{"compound": "BiO6Sr2Ta", "space_group": "No. 25", "method": "rVV10", "theoretical minimum direct energy gap [eV]": 2.236}
{"compound": "rhombohedral BiFeO3", "system": "P = 8 GPa", "method": "PBE", "theoretical minimum direct energy gap [eV]": 0.938}
{"compound": "ordered W0.5Mo0.5Te2", "space_group": "No. 187", "system": "-1.6% uniaxial deformation along [1-100]", "method": "PBE0@PBE", "theoretical minimum direct energy gap [eV]": 2.065}
{"compound": "AlGa2N3", "space_group": "No. 156", "system": "under biaxial strain of -1.5% in the (0001) plane, other dimensions fixed", "method": "RPBE", "theoretical minimum direct energy gap [eV]": 2.728, "lab value": "AlGa2N3 (alloy, P63mc): band gap = 4.09 eV (film, photoluminescence peak)"}
{"compound": "SrS", "space_group": "Fm-3m", "system": "on the lattice of SrSe", "method": "GW (G0W0@PBEsol)", "theoretical minimum direct energy gap [eV]": 4.605, "lab value": "unstrained SrS (NaCl type, Fm-3m): smallest direct gap = 4.83 eV (single crystal, 2 K, direct gap at X point)"}
{"compound": "ordered Sn0.25Ge0.75Se", "space_group": "No. 6", "method": "HSE06@PBE", "theoretical minimum direct energy gap [eV]": 1.306}
{"compound": "Pb5Ge3O8", "space_group": "Cm", "system": "at 1 GPa", "method": "HSE06@PBE", "theoretical minimum direct energy gap [eV]": 1.961}
{"compound": "S2Sn", "space_group": "No. 122", "method": "r2SCAN", "theoretical minimum direct energy gap [eV]": 2.258, "lab value": "S2Sn (CdI2 type (C6), P-3m1): smallest direct gap = 2.88 eV (direct transition, optical absorption)"}